Calculated properties

HgPb2Br4(001) slab (C2/m), slab thickness = 7.2 Å
functional: HSE12s
theoretical smallest direct gap: 2.172 eV

Y5Rh2Pd (Fmmm), neutral Pd antisite on the Rh site (PdRh), cell size N_atoms = 32
functional: DFT (PBEsol)
remark: doubtful: it relaxed to a cell whose proportions differ from the given one's by over 8%
density of states within about 0.4 eV of the Fermi level: 0.883 states/eV per atom

MgScAu2Si2 (Amm2), Al incorporated on the Si sublattice (AlSi), 1-in-8 replacement
functional: mBEEF
density of states within about 0.4 eV of the Fermi level: 0.348 states/eV per atom

HfTaSnSe6 (Cm), free-standing 2D crystal, thickness 1 layer
functional: r²SCAN+D3(BJ)
cleavage energy: 0.35 J/m2

UB2C(001) slab (Pmma), slab thickness = 8.1 Å
functional: SG4
density of states within about 0.2 eV of the Fermi level: 1.250 states/eV per atom

Ba3P2S8 (P-3m1)
functional: HSE06 hybrid DFT
onset of strong absorption (10 per μm): 4.429 eV
reflectance at 589 nm: 15.25 %
refractive index at 589 nm: 2.282
extinction coefficient at 589 nm: 0.000
refractive index at 193 nm: 2.792
extinction coefficient at 193 nm: 1.075

MgVO3 (Cmcm), In substituting for Mg, 1 in 6
functional: HSE06 hybrid DFT
theoretical widest gap near the Fermi level: 2.272 eV
theoretical gap between filled and empty levels: 0.953 eV
net spin moment of the cell: 7 μB
largest spin moment on one atom: 0.936 μB

BaIr2BAs(100) slab (I4mm), slab thickness = 6.0 Å
functional: r2SCAN meta-GGA
theoretical band gap: 0.00 eV

Ni2Au3CuSn6 (P-3m1), neutral Cu antisite on the Sn site (CuSn) (site 2 of 3), cell size N_atoms = 36
functional: r²SCAN+rVV10+SOC
density of states within about 0.4 eV of the Fermi level: 0.388 states/eV per atom

Cs2Rb2K4PdPt3Te8 (P1)
functional: HSE06 hybrid DFT
hole mass (harmonic mean over directions): 0.567 m_e
energy of mixing from CsRbK2Pt2Te4 and CsRbK2Pd2Te4 in the C2 structure: 0.881 meV/atom

Sc4Ni4Ga3Si (P2/m)
functional: MS-B86bl
theoretical band gap: 0.00 eV

Ga2PBi (I-42d)
functional: r2SCAN meta-GGA
volume: 25.3 Å³/atom

Cu2SiS3 (Imm2)
functional: DFT (PBEsol)
theoretical smallest direct gap: 0.207 eV
experiment: Cu2SiS3 (Cc): band gap 2.56 eV (powder)

antiperovskite La3AlN, Ga incorporated on the Al sublattice (GaAl), 1-in-8 replacement
functional: r2SCAN meta-GGA
density of states within about 0.4 eV of the Fermi level: 0.517 states/eV per atom

Mg2ZnHgSe4 (Cm)
functional: MACE-MPA-0 (machine-learned potential)
shear modulus (Hill average): 17.37 GPa
Young's modulus (Hill average): 46.26 GPa
highest zone-centre vibration of the computed cell: 269.4 cm⁻¹
energy of mixing from MgHgSe2 and MgZnSe2 in the Cm structure: 7.214 meV/atom
Poisson's ratio (Hill average): 0.331
longitudinal speed of sound in a polycrystal: 3.783 km/s

Mg3ScNi4(110) slab (P4/mmm), slab thickness = 4.4 Å
functional: HSE06 hybrid DFT
theoretical band gap: 0.00 eV